First-principles data

Na2Mn3TaO8 (space group R-3m)
functional: r2SCAN
remark: not the ground state
net spin moment: 0.86 μB/atom

SnO2 (space group P6_222)
functional: PBE+D3
volume per atom: 22.8 Å³ per atom
measured: SnO2 (P42/mnm): volume 11.92 Å³/atom (diffraction)

wolframite-type MgWO4
functional: HSE06@PBE
calculated E_g: 5.18 eV
measured: band gap 4.06 eV (wolframite, monoclinic)

Fe2Ni3 (space group R-3m), +1.5% biaxial strain in the (0001) plane
functional: PBEsol
strain perpendicular to the (0001) plane: -0.855 %

Mo3C (space group Pnma)
functional: r2SCAN
ρ_calc: 9.690 g/cm³
⟨d_NN⟩: 2.180 Å
lattice parameter a: 5.582 Å
unit-cell edge length b: 7.418 Å
cell length c: 4.964 Å
average nearest-neighbor distance at the 2-coordinate Mo site: 2.207 Å

WC-type WN, (0001) biaxial strain, ε = +2%
functional: PBEsol
remark: doubtful: the k-mesh, or the interpolation on it, may be too coarse
mean density of states in a window of roughly ±0.2 eV centred on E_F: 0.494 states/eV per atom

ZrO2 (space group P4_2/nmc)
functional: r2SCAN+SOC
electron effective mass: 0.84 m_e

InMnF3 (space group R3m)
functional: PBEsol
shear modulus (VRH average): 18.84 GPa
Young's modulus (Voigt–Reuss–Hill average): 51.42 GPa
single-crystal elastic constant C11: 92.38 GPa
single-crystal elastic constant C12: 55.77 GPa
single-crystal elastic constant C13: 51.65 GPa
single-crystal elastic constant C33: 73.90 GPa

PbSbAsO6 (space group P312), (0001) biaxial strain, ε = -1.2%
functional: HSE06
calculated E_g: 3.40 eV

IrCo3Si4 (space group R3)
functional: rVV10
shear modulus (VRH average): 91.71 GPa
Young's modulus (Voigt–Reuss–Hill average): 241.0 GPa
single-crystal elastic constant C11: 332.4 GPa
single-crystal elastic constant C12: 151.9 GPa
single-crystal elastic constant C13: 150.5 GPa
single-crystal elastic constant C33: 372.7 GPa

Sb2SeTe2, 2D form
functional: r2SCAN
EA: 4.30 eV

CdHgZn2S4 (space group P3m1), (0001) biaxial strain, ε = +1.2%
functional: PBE
volume per atom: 23.6 Å³ per atom

NaLi3C2O6 (space group C2/m)
functional: GLLB-SC
remark: doubtful
hole effective mass (harmonic mean over directions): 3.820 m_e

hexagonal Na3P, at the lattice parameters of Na3As
functional: PBE0
calculated smallest direct gap: 1.550 eV

Nd2Co7C3 (space group P6/mmm)
functional: PBE
ΔE_f: -0.03 eV/atom

Li2NbOsN6 (space group R-3)
functional: PBEsol
volume per atom: 11.7 Å³ per atom